Calculated properties

GGA-PBEsol predicts that CuNb2Se12Tl3 (P21/c) has a formation energy per atom of -0.44 eV/atom.
PBE+D3 gives Ca5(BO3)3F (Cm) a formation energy per atom of -3.07 eV/atom.
MS2 gives LiSAF (LiSAF) a formation energy per atom of -3.58 eV/atom.
As measured, OsO4 (C2/c) has a formation enthalpy of -394.1 kJ/mol, or -0.8169 eV/atom. optB86b-vdW predicts that OsO4 (C2/c) has a formation energy per atom of -1.06 eV/atom.
HSE06+D3 predicts that CeMoO4Cl (Pc) (remark: D3 may have made this false) has a formation energy per atom of -2.60 eV/atom.
BLYP gives A15 AlMo3 (Pm-3n) a formation energy per atom of -0.23 eV/atom.
As measured, CaCO3 (Pnma) has a formation enthalpy of -1207 kJ/mol (orthorhombic). B3LYP gives aragonite CaCO3 (Pnma) a formation energy per atom of -2.41 eV/atom.
vdW-DF2 gives B3NO10Pb3 (Pnma) a formation energy per atom of -1.77 eV/atom.
r²SCAN+D3 predicts that CsSbSe2 (P21/c) has a formation energy per atom of -0.84 eV/atom.
GGA-PBE gives Ge3Ta5 (I4/mcm) a formation energy per atom of -0.36 eV/atom.
r²SCANh gives KO6Os2 (Fd-3m) a formation energy per atom of -1.25 eV/atom.
revTPSS predicts that cubic perovskite thallium manganese chloride has a formation energy per atom of -1.08 eV/atom.
rev-vdW-DF2 gives niobium triselenide (NbSe3) (P21/m) a formation energy per atom of -0.71 eV/atom.
Experiment gives Os2Y (P63/mmc) a formation enthalpy of -74.4 kJ/mol (powder, direct synthesis calorimetry at 1473 K). r²SCANh predicts that C14 Os2Y has a formation energy per atom of -0.32 eV/atom.
r²SCAN predicts that InNaTe2 (I4/mcm) has a formation energy per atom of -0.75 eV/atom.
When GaTe (C2/m) is measured, the formation enthalpy is -78 kJ/mol (298 K, calorimetry). PET-OMat (a learned potential that was trained on PBE), at its own relaxed structure and not DFT's predicts that α-gallium telluride has a formation energy per atom of -0.37 eV/atom.
GGA-PBEsol predicts that thortveitite-type manganese pyrophosphate has a formation energy per atom of -1.98 eV/atom.
In experiments on CuFeO2 (R-3m), the formation enthalpy is -512.9 kJ/mol, or -1.329 eV/atom (298 K). r²SCAN+U gives delafossite cuprous ferrite (R-3m) a formation energy per atom of -1.26 eV/atom.
Experimentally, BiI3 (R-3) has a formation enthalpy of -150.6 kJ/mol (trigonal, D0_5 type, 298.15 K). PBE0 gives rhombohedral bismuth triiodide a formation energy per atom of -0.53 eV/atom.
SCAN gives AlC3Ta4 (P63/mmc) a formation energy per atom of -0.58 eV/atom.
revPBE+D3 predicts that EuKS4Si (P21) has a formation energy per atom of -1.39 eV/atom.
GGA-PBE gives Heusler Mn2VAl (Fm-3m) a formation energy per atom of -0.30 eV/atom.
GGA-PBEsol predicts that Li2EuGeS4 (I-42m) has a formation energy per atom of -1.26 eV/atom.
As measured, SnCl2 (Pnma) has a formation enthalpy of -325.1 kJ/mol, or -1.123 eV/atom (298 K, tabulated standard enthalpy of formation). r²SCAN0 predicts that cotunnite-type stannous chloride (Pnma) has a formation energy per atom of -1.11 eV/atom.